Simulation summary

## SrCaAu2Si2 in P-3m1
PET-OMat-S (machine-learned potential) results
shear modulus (Hill average): 29.37 GPa
Young's modulus (Hill average): 75.96 GPa
elastic constant C11: 128.3 GPa
elastic constant C12: 64.00 GPa
elastic constant C13: 34.56 GPa
elastic constant C33: 68.97 GPa

## tilasite (CaMgAsO4F)
B3LYP results
calculated smallest direct gap: 6.508 eV

## Ba3PSb in Pmmn
DD-r2SCANH results
calculated smallest direct gap: 1.286 eV
median energy of the optical transitions: 3.758 eV

## CaMnAsH in P4/nmm, under 5 GPa pressure
PBEsol+SOC results
density of states within about 0.2 eV of the Fermi level: 0.346 states/eV per atom
largest spin moment on one atom: 1.736 μB
largest orbital moment on one atom, in size: 0.028 μB

## CrVO4-type PVO4 in Cmcm, spin-parallel state
PBEsol+U results
magnetic moment: 0.33 μB/atom

## Ag2SnGeTe4 in Fmm2
PET-OMat-S (machine-learned potential) results
remark: without LO-TO splitting
highest zone-center phonon: 202 cm-1

## YCo2NiGa4 in R-3m
DFT-r2SCAN results
elastic constant C33: 172.7 GPa
elastic constant C44: 60.42 GPa
Poisson's ratio (Hill average): 0.295
longitudinal speed of sound in a polycrystal: 5.129 km/s
transverse speed of sound in a polycrystal: 2.765 km/s
elastic Debye temperature: 373.8 K

## CS14 in R-3m, at 1.5 GPa
HSE06+D3 results
volume: 24.0 Å³/atom
experimental value: CS14 (R-3m) at ambient pressure: volume 25.30 Å³/atom (diffraction)

## SrNi2Ga2 in I4/mmm
DFT-PBEsol results
elastic constant C33: 85.22 GPa
elastic constant C44: 26.45 GPa
Poisson's ratio (Hill average): 0.369
longitudinal speed of sound in a polycrystal: 3.803 km/s
transverse speed of sound in a polycrystal: 1.733 km/s
elastic Debye temperature: 223.4 K

## epsilon1-copper germanide in Pmmn, -1% equibiaxial strain in (001)
DFT-PBEsol results
volume: 12.1 Å³/atom

## CdZnPbSe4 in I-4, on the lattice of CdZnSnSe4
PBE0 results
calculated band gap: 1.70 eV

## Mg2ZrTiO6 in R3, +2% biaxial strain in the (11-20) plane
DFT (LDA) results
calculated smallest direct gap: 3.587 eV

## SnS2 in R-3m, +1% biaxial strain in the (10-10) plane
rev-vdW-DF2 results
volume: 23.4 Å³/atom

## ZrTa4 in Fmmm
SevenNet-0 (machine-learned potential) results
remark: doubtful: it relaxed to a cell whose proportions differ from the given one's by over 8%; without LO-TO splitting
highest zone-center phonon: 130 cm-1

## Ag2CdGeTe3Se in Cm
DFT-PBEsol results
remark: without LO-TO splitting
highest zone-center phonon: 235 cm-1

## Nb2CrB6 in P6/mmm
DFT-PBEsol results
magnetic moment: 0.16 μB/atom

## Ni2CoAuSe8 in C2/m
PET-OMat-S (machine-learned potential) results
remark: without LO-TO splitting
highest zone-center phonon: 258 cm-1

## K2TeI6 (potassium hexaiodotellurate) in I4/m
PET-MAD-S 1.6 (machine-learned potential) results
remark: without LO-TO splitting
highest zone-center phonon: 163 cm-1

## Cs2TlRhCl6 in Fm-3m
vdW-DF2 results
volume: 31.9 Å³/atom

## Ta2Nb2VC5 in R3m
MACE-MPA-0 (machine-learned potential) results
remark: without LO-TO splitting
highest zone-center phonon: 671 cm-1

## Cu2ZnGeTe4 in I-4, [001] axis strained uniaxially by +1%
PET-OMAD-S (machine-learned potential) results
volume: 26.8 Å³/atom

## ZrSn2 in I4_1/amd
DFT-r2SCAN results
density: 7.764 g/cm³
mean distance to the nearest neighbour: 2.951 Å
lattice constant a: 4.135 Å
lattice constant c: 32.89 Å
mean distance from the Sn site to its 12 nearest neighbours: 3.281 Å

## SrPS4 in P-1
MACE-MPA-0 (machine-learned potential) results
formation energy: -0.90 eV/atom

## Cr3NiN in P-4m2
DFT-PBEsol results
volume: 10.3 Å³/atom

## YTi3N4 in P6_3/mmc
DFT-PBEsol results
bulk modulus: 258 GPa

## Ba2PtNiSe6 in Fm-3m
r2SCAN-L results
formation energy: -0.87 eV/atom

## Ba2SrIn3Ge3H3 in R3, in the Ba2SrIn3Sn3H3 lattice
DFT-r2SCAN results
calculated smallest direct gap: 0.238 eV

## KGaSiS4 in I-4
DFT-r2SCAN results
elastic Debye temperature: 288.2 K

## CsGeO6I in P312
DFT-r2SCAN results
elastic constant C44: 13.67 GPa
Poisson's ratio (Hill average): 0.298
longitudinal speed of sound in a polycrystal: 4.651 km/s
transverse speed of sound in a polycrystal: 2.495 km/s
elastic Debye temperature: 323.9 K

## LaSnAgN in Cmcm
DFT-PBEsol results
volume: 19.3 Å³/atom

## MnMo7 in P4/mmm
DFT-r2SCAN results
density: 9.767 g/cm³
mean distance to the nearest neighbour: 2.714 Å
lattice constant a: 4.442 Å
lattice constant c: 6.259 Å
mean distance from the Mn site to its 8 nearest neighbours: 2.724 Å

## hcp gallium
r2SCAN-L results
calculated band gap: 0.00 eV
experimental value: Ga (phase not stated): band gap 0 eV (a metal, no gap)